First-principles data

[SevenNet-0 (machine-learned potential)] VTa₃O₁₀ [Pm, #6], +2% (001) biaxial strain: volume = 14.1 A^3/atom
[GGA-PBE] fcc Al, +2% axial strain in the [111] direction: volume = 16.6 A^3/atom [experiment: unstrained Al (Fm-3m): volume 16.60 Å³/atom (diffraction)]
[rigid-ion Morse (force field)] Zn₃MgO₄ [P3m1, #156], -1% axial strain in the [0001] direction: volume = 11.7 A^3/atom
[SevenNet-0+D3(BJ) (machine-learned potential)] InScN₂ [I4₁/amd, #141], pressurized to 15 GPa: volume = 11.1 A^3/atom
[r²SCAN] Ag [Fm-3m, #225]: volume = 17.3 A^3/atom [experiment: volume 17.05 Å³/atom (293 K, diffraction)]
[GFN1-xTB (tight binding)] Ga4P3N [Cm], +2.4% biaxial strain in the (010) plane: volume = 20.9 A^3/atom
[GGA-PBE] ScAgS₂ [R3m, #160]: volume = 21.1 A^3/atom
[rev-vdW-DF2] SnMgSeTe [P-6m2, #187]: volume = 35.8 A^3/atom
[MACE-MPA-0 (machine-learned potential)] Al₂CuIrNi₂ [P-4m2, #115]: volume = 15.5 A^3/atom
[SevenNet-0 (machine-learned potential)] Al₂In₂P₃As [R3m, #160], -1.2% (0001) biaxial strain: volume = 23.9 A^3/atom
[LDA] Sn₄C₃Ge [P3m1, #156], -0.75% (11-20) biaxial strain: volume = 17.5 A^3/atom
[r²SCAN] FeMg₃Si₂O₈ [Pmc2₁, #26], +1% (001) biaxial strain: volume = 10.6 A^3/atom
[PET-OMat-S (machine-learned potential)] VTaH [Cm, #8]: volume = 11.4 A^3/atom
[GGA-PBEsol] Sn2Ge3Te5 [C2/m], +1.5% biaxial strain in the (001) plane: volume = 28.4 A^3/atom
[r2SCAN+D3(BJ)] BPS₄ [I222, #23], +1.2% (001) biaxial strain: volume = 21.8 A^3/atom [experiment: unstrained BPS4 (I222): volume 22.15 Å³/atom (diffraction)]
[PBE+D3] CdSnPAs [R3m]: volume = 27.7 A^3/atom